Computed values

ordered Sn0.25Ge0.375Si0.375 (space group Cm) (uniaxial strain ∥ [001]: +1.6%, transverse dimensions constant) was studied in r2SCAN+rVV10, where its E_strained − E_unstrained equals 2.295 meV/atom and its uniaxial stress (tension positive) equals 1.968 GPa. CoNi4Si10 (space group Immm) (+2% axial strain in the [001] direction) was studied in DFT (PBE), where its cell volume per atom equals 13.3 Å³/atom. Br3Cl3LaY (space group P-6) (biaxial ε∥ = +2.25%, (0001) plane) was studied in DFT (r2SCAN), where its conduction-band effective mass equals 2.33 m0. TaCu2Al (space group P4mm) was studied in DFT (r2SCAN), where its formation enthalpy equals -0.15 eV per atom. rutile TiO2 (space group P42/mnm) (-3% biaxial strain in the (110) plane) was studied in GFN1-xTB (tight binding), where its calculated direct band gap equals 1.487 eV. In the lab, unstrained TiO2 (rutile, P42/mnm) shows a smallest direct gap of 3.2 eV. Within PBE+D3(BJ), Ga4SSe2Te (space group P3m1) (biaxial ε∥ = +1.5%, (0001) plane) is found to have an E_strained − E_unstrained of 3.320 meV/atom and a ⟨σ∥⟩ (tension positive) of 1.468 GPa. Within DFT (LDA), rock-salt TaC (space group Fm-3m) is found to have a B0 of 360 GPa. In experiments on it, the bulk modulus is 344 GPa (room-temperature experiment of Brown et al. 1966). Within LAK, O9Pb3Ti2Zr (space group Cm) (remark: doubtful: it includes the strain energy of another functional's geometry) is found to have a formation enthalpy of -2.69 eV per atom. A 2D slab of BiSb5Se3Te6 (uniaxial ε = -0.75% along the shortest lattice translation) was studied in DFT (PBEsol), where its lateral strain ε_lat (in-plane) equals 0.174 %. HfIr2 (space group Fd-3m) was studied in DFT (PBEsol), where its density of states at the Fermi level equals 0.878 states/eV per atom, its G_VRH equals 140.4 GPa, its E_VRH equals 361.1 GPa, its single-crystal elastic constant C11 equals 428.6 GPa, its single-crystal elastic constant C12 equals 207.2 GPa and its single-crystal elastic constant C44 equals 164.6 GPa. cubic strontium nickel molybdate (biaxial ε∥ = -2%, (001) plane) was studied in PET-OMat-S (machine-learned potential), where its E_strained − E_unstrained equals 8.239 meV/atom and its ⟨σ∥⟩ (tension positive) equals -5.383 GPa. Within PET-OMat-S (machine-learned potential), CdGeNP (space group P3m1) is found to have a B0 of 75 GPa. Within PBE+D3(BJ), WMoS3Se (space group P3m1) (+2% biaxial strain in the (0001) plane) is found to have a cell volume per atom of 18.5 Å³/atom. Within DFT (PBEsol), ordered Sn0.75Ge0.25O2 (space group I-42m) (biaxial ε∥ = -2.4%, (001) plane) is found to have a lattice strain Δd/d0 of the (001) planes of 2.690 %. Within DFT (LDA), ordered HgSe0.8Te0.2 (space group I-4m2) (remark: doubtful: it includes the strain energy of another functional's geometry) is found to have a formation enthalpy of -0.17 eV per atom. HfSSe (space group P3m1) was studied in GW (G0W0 from LDA), where its calculated VBM–CBM gap equals 1.13 eV.